DFT results

Crystal & Space group & Case & Functional & Computed lowest direct bandgap [eV] & experimental value \\
\hline
HfSn3O8 & P-42m & - & HSE06@PBE & 3.389 & - \\
rosiaite-type PbSb2O6 & - & - & HSE06@PBE & 3.534 & - \\
4H-ZnS & P63mc & started as P63mc & HSEsol & 3.374 & band gap 3.85 eV (4H) \\
Sb2S3 & - & atomically thin sheet, in-plane strain: +1%, biaxial & hybrid DFT (HSE06) & 2.082 & - \\
ordered MgS0.5Te0.5 & R3m & - & HSE06@PBE & 2.232 & - \\
Ga5P2As2Sb & Cm & -4.5% (001) biaxial strain, out-of-plane dimension fixed & PBEsol+D3(BJ) & 0.889 & - \\
KNaSbNbO6 & F-43m & +1.5% biaxial strain in the (110) plane & GW (G₀W₀@PBE) & 3.528 & - \\
HfSiO4 & C2/c & - & HSE06@PBE & 6.070 & - \\
ScIn3N4 & Cm & on the lattice of In3GaN4 & hybrid DFT (HSE06) & 2.003 & - \\
SnMoSi & P3_212 & (0001) in-plane biaxial strain of -1% & HSE06@PBE & 0.906 & - \\
Y2GeSiO7 & Cm & - & WC & 4.341 & - \\
GeSiN2O & P2_1 & (100) in-plane biaxial strain of +2% & DFT (LDA) & 3.694 & - \\
ordered Cd0.5Zn0.5S & P-4m2 & ε_[110] = -1%, uniaxial & DFT (LDA) & 1.335 & - \\
ordered Hf0.5Zr0.5S2 & - & atomically thin sheet, uniaxial ε = +1.2% along the shortest lattice translation & HSE06@PBE & 2.273 & - \\
ordered AlP0.8As0.2 & I-4 & ε_[001] = -1.2%, uniaxial & HSE06@PBE & 2.754 & - \\
SnNa2TeO6 & R-3 & - & HSE06@PBE & 2.543 & - \\
Hf2SSe3 & P3m1 & - & GW (G₀W₀@LDA) & 1.795 & Hf2SSe3 (alloy, P-3m1): band gap 1.35 eV (300 K, optical absorption edge) \\
Pb2ZrTiO6 & Pmm2 & +2.4% biaxial strain in the (010) plane & hybrid DFT (HSE06) & 3.764 & - \\
Zn2SSe & P-4m2 & +1.6% biaxial strain in the (110) plane & hybrid DFT (HSE06) & 2.511 & - \\
ordered Si2.5Ge0.5N4 & Pm & - & HSE06@PBE & 5.630 & - \\
TeMoO6 & P4mm & - & hybrid DFT (HSE06) & 2.461 & - \\
Ti3SrBa2O9 & Cmmm & under 20 GPa & PW91 & 2.033 & - \\
half-Heusler TiPtGe & F-43m & +0.8% uniaxial strain along [001] & r²SCANh & 2.488 & - \\
spinel CdAl2S4 & Fd-3m & - & HSE06@PBE & 3.517 & CdAl2S4 (tetragonal, I-4): band gap 4.2 eV (approximate) \\